Calculated properties

crystal  space group  system  theory  volume [Å³ per atom]  experiment
Ta  Im-3m  -  LDA  17.3  volume = 18.01 Å³/atom (diffraction)
ordered Sn0.5Si0.5O2  #216  -  rigid-ion Morse (force field)  22.5  -
MgPb4SSe4  #107  biaxial ε_∥ = +0.8%, (110) plane  PBE  28.5  -
ScIn4GaN6  P3m1  +1.5% biaxial strain in the (0001) plane  LDA  14.4  -
ordered AlAs0.75Sb0.25  #160  biaxial ε_∥ = -1%, (0001) plane  PBE+D3(BJ)  24.1  -
O5Ta2  #65  -  PBE  14.1  O5Ta2 (Pmmm): volume = 12.73 Å³/atom (diffraction)
ordered Sc0.5In0.5N  #123  at 4.5 GPa  r2SCAN+rVV10  11.8  -
AuCu3-type In3Y  -  -  LDA  22.9  volume = 24.33 Å³/atom (diffraction)